Computed values

| formula | space group | theory | atomic volume [A^3/atom] | expt. |
|---|---|---|---|---|
| magnesium titanate | P4mm | DFT (PBEsol) | 12.2 | MgTiO3 (R-3): volume 10.25 Å³/atom (diffraction) |